DFT results

tetragonal La1 O1 Sb1 Ta1 [P4/nmm] by GGA-PBEsol -> volume 20.8 Å³ per atom
CaMg2P2O8 [P-3] by GGA-PBEsol -> energy of formation -2.76 eV per atom
rhombohedral Ba1 Br1 O6 Rb1 Sr1 [R3m] by r2SCAN meta-GGA (remark: doubtful) -> hole mass (harmonic mean over directions) 2.746 m_e
Tl2SBr6 [Fm-3m] by LC-ωPBE -> calculated band gap 6.36 eV
cubic Au1 Ga1 Ti1 [F-43m] by MS2 -> energy of formation -0.43 eV per atom
KLiTe [P63/mmc] by GGA-PBEsol -> elastic constant C13 11.35 GPa, elastic constant C33 21.58 GPa, elastic constant C44 13.99 GPa, Poisson's ratio (Hill average) 0.211, longitudinal speed of sound in a polycrystal 3.474 km/s, transverse speed of sound in a polycrystal 2.103 km/s
MgPtZn [Amm2] by GGA-PBEsol -> density of states within about 0.2 eV of the Fermi level 0.271 states/eV per atom, shear modulus (Hill average) 53.37 GPa, Young's modulus (Hill average) 140.6 GPa, Drude plasma energy (mean over directions) 6.043 eV, resistivity times mean free path, ρλ (mean over directions) 12.69 10⁻¹⁶ Ω m², Poisson's ratio (Hill average) 0.317
rhombohedral Au1 Ga1 S2 [R-3m] by r2SCAN meta-GGA -> hole mass (harmonic mean over directions) 0.551 m_e
Cr3Si-type Mo3Sn by optB88-vdW -> volume 17.0 Å³ per atom
rhombohedral Al2 Mg1 O6 Sn1 [R3], +1% biaxial strain parallel to (0001) by MACE-MPA-0 (machine-learned potential) -> energy relative to the unstrained cell 2.619 meV/atom, mean in-plane stress, positive in tension 4.122 GPa
WVGe [P4/nmm] by PBEsol+DMFT -> largest lasting moment of a d shell in the paramagnet 0.151 μB, largest instantaneous moment of a d shell 1.805 μB, mass enhancement of the quasiparticles 1.113
monoclinic Al1 Ge1 Sc1 [P21/m] by DFT-LDA -> volume 17.1 Å³ per atom
tetragonal SRO [I4/mcm], under uniaxial strain of +2% in the [001] direction, other dimensions fixed by GGA-PBEsol (remark: without LO-TO splitting) -> top optical phonon 649 cm⁻¹
orthorhombic perovskite yttrium indium oxide by r2SCAN+rVV10 -> calculated band gap 3.40 eV [measured: YInO3 (P63cm): band gap 3.8 eV (powder, diffuse reflectance edge)]
tetragonal Ca4 S1 Se2 Te1 [P-4m2] by r2SCAN meta-GGA -> volume 33.3 Å³ per atom
monoclinic As1 Ba2 Ga2 P3 Sr1 [Cm] by r2SCAN meta-GGA -> mean distance from the Ga site to its 4 nearest neighbours 2.475 Å